Calculated properties

Task: estimate the PBEsol result for HfSn2 (No. 63).
Answer: electronic DOS in a window of about ±0.2 eV centered on the Fermi energy 0.364 states/eV per atom

Task: estimate the r2SCAN+rVV10 result for PtRhNiAl3 (No. 99).
Answer: electronic DOS in a window of about ±0.2 eV centered on the Fermi energy 0.336 states/eV per atom

Q: What does PBEsol give for Ba2LuWO6 (No. 225)?
A: The electronic DOS in a window of about ±0.2 eV centered on the Fermi energy is 0.278 states/eV per atom.

Q: What does revTPSS give for In4NPSb2 (No. 160)?
A: The electronic DOS in a window of about ±0.2 eV centered on the Fermi energy is 0.154 states/eV per atom.

Q: What does LDA give for MoCrGaC (P-3m1)?
A: The electronic DOS in a window of about ±0.2 eV centered on the Fermi energy is 0.791 states/eV per atom.

Q: What does r2SCAN give for TaFeB (Cmcm) (at 8 GPa)?
A: The electronic DOS in a window of about ±0.2 eV centered on the Fermi energy is 0.294 states/eV per atom, the spin polarization near the Fermi level is -7.72 % and the largest atomic spin magnetic moment is 2.436 Bohr magnetons.

Q: What does OFR2 give for MgRuIn (No. 38) (-3.6% isotropic strain within the (001) plane) (remark: doubtful: the average over energy may be far from the value at the Fermi level itself, and can even change the other way)?
A: The electronic DOS in a window of about ±0.2 eV centered on the Fermi energy is 0.442 states/eV per atom.

Q: What does LDA give for VMnAl2 (No. 123) (+3% biaxial (001) strain at constant perpendicular cell length)?
A: The electronic DOS in a window of about ±0.2 eV centered on the Fermi energy is 0.694 states/eV per atom, the spin polarization near the Fermi level is -20.27 %, the largest atomic spin magnetic moment is 2.096 Bohr magnetons, the magnetocrystalline anisotropy energy (MAE, easy axis positive) is 0.077 meV atom⁻¹, the MAE density (easy axis if positive) is 0.908 MJ/m³ and the orbital magnetic moment of the most magnetic element is 0.041 Bohr magnetons.

Q: What does PBEsol give for Hf2Ir2CoNiAl2 (No. 115) (uniaxial strain ∥ [100]: +2%)?
A: The electronic DOS in a window of about ±0.2 eV centered on the Fermi energy is 0.504 states/eV per atom, the spin polarization near the Fermi level is 17.45 %, the largest atomic spin magnetic moment is 0.994 Bohr magnetons, the strain energy is 3.734 meV atom⁻¹ and the uniaxial stress (+ tensile, − compressive) is 3.871 GPa.

Task: estimate the PBEsol result for MnCo3 (No. 194) (-1% isotropic strain within the (0001) plane).
Answer: electronic DOS in a window of about ±0.2 eV centered on the Fermi energy 1.552 states/eV per atom, largest atomic spin magnetic moment 0.501 Bohr magnetons, strain energy 3.593 meV atom⁻¹ and mean in-plane stress σ∥ (positive = tensile) -6.396 GPa
Experimentally, unstrained Co0.75Mn0.25 (alloy, Fm-3m) has an ordered moment of 0.6 μB (for Co, average moment).

Task: estimate the WC result for Cu2O (No. 136).
Answer: electronic DOS in a window of about ±0.2 eV centered on the Fermi energy 0.138 states/eV per atom

Q: What does AM05 give for CV2 (No. 164) (+1% isotropic strain within the (11-20) plane)?
A: The electronic DOS in a window of about ±0.2 eV centered on the Fermi energy is 0.521 states/eV per atom and the mean magnitude of the group velocity on the Fermi surface is 2.108 10⁵ m/s.

Task: estimate the LDA result for ZrPdCuTl (No. 216) (in the unit cell of ZrPdAuTl).
Answer: electronic DOS in a window of about ±0.2 eV centered on the Fermi energy 0.434 states/eV per atom and mean magnitude of the group velocity on the Fermi surface 4.809 10⁵ m/s

Task: estimate the HSE06 result for Mg4LaAl3 (No. 123) (-2% isotropic strain within the (100) plane).
Answer: electronic DOS in a window of about ±0.2 eV centered on the Fermi energy 0.305 states/eV per atom, strain energy 4.843 meV atom⁻¹ and mean in-plane stress σ∥ (positive = tensile) -1.800 GPa

Q: What does PBEsol give for D022 VAl3 (I4/mmm)?
A: The electronic DOS in a window of about ±0.2 eV centered on the Fermi energy is 0.252 states/eV per atom and the mean magnitude of the group velocity on the Fermi surface is 2.004 10⁵ m/s.

Q: What does OFR2 give for 1T-PdTe2?
A: The electronic DOS in a window of about ±0.2 eV centered on the Fermi energy is 0.495 states/eV per atom and the mean magnitude of the group velocity on the Fermi surface is 6.128 10⁵ m/s.